Computed values

Compound  Space group  lab value  Theory  Remark  Theoretical energy gap [eV]
monoclinic Cu1 In1 Mo2 O8  C2/c, #15  -  HSE06 hybrid DFT  -  1.19
orthorhombic Ni1 O2 Sr1  Pnma, #62  -  r2SCAN meta-GGA  -  1.43
orthorhombic Nb2 O7 Si1 Sr2  Pmc21, #26  -  DD-RSH-CAM with spin-orbit coupling  -  2.20
monoclinic Ag7 S4  P21, #4  -  HSE06 hybrid DFT  -  0.00
orthorhombic K2 S1  Amm2, #38  -  r²SCAN+rVV10  -  2.72
rhombohedral Ba2 F7 Tl1  R-3, #148  -  SCAN  -  3.34
tetragonal In2 Re2 Ti3  I4/mmm, #139  -  r2SCAN meta-GGA  -  0.00
orthorhombic Cs1 I5 Th2  Pbcm, #57  -  HSE06 hybrid DFT  -  0.58
GeSe  R-3m  GeSe (Pnma): band gap 1.2 eV (optical)  HSE06 hybrid DFT  -  0.66
rhombohedral Cd4 Se5 Zn1  R3m, #160  -  r²SCAN+rVV10  -  1.03
hexagonal Ge2 S6 Ta9  P-62m, #189  -  r2SCAN meta-GGA  -  0.00
CaC2O4  Pmna  -  HSE06 hybrid DFT  -  4.93
Tb19As7Se18  P1  -  HSE06 hybrid DFT  4f levels left out  0.95
trigonal Al2 C2 Ca1  P-3m1, #164  -  DD-r²SCANH  -  1.81
triclinic B2 Ga5 Gd1 Ge6 H8 K1 Na7 O24  P1, #1  -  HSE06 hybrid DFT  -  5.41
K2NiF4-type Sr2ZrO4  -  -  r2SCAN meta-GGA  -  3.77
beta-As2Te3  R-3m  As2Te3 (amorphous): optical gap 0.82 eV (298 K, Tauc extrapolation, quadratic law, optical absorption)  HSE06 hybrid DFT  -  0.55
lithium niobite (LiNbO2)  -  -  G0W0 with spin-orbit coupling  -  2.38
cubic Al1 Ba1 O6 Sr1 Ta1  F-43m, #216  -  r2SCAN meta-GGA  -  4.14
monoclinic Ge1 S1 Se1  P21/c, #14  -  DD-RSH-CAM with spin-orbit coupling  -  3.27
orthorhombic Al1 Mg1 O4 V1  Imma, #74  -  r2SCAN meta-GGA  -  0.63
hexagonal B1 N1  P63mc, #186  B1 N1 (hexagonal, P63/mmc): band gap 6.4 eV (approximate)  HSE06 hybrid DFT  -  6.91
monoclinic Al3 Be2 Li3 Mg2 S10  P21, #4  -  HSE06 hybrid DFT  -  5.12
YScRh2Te2  P-4m2  -  HSE06 hybrid DFT  -  1.01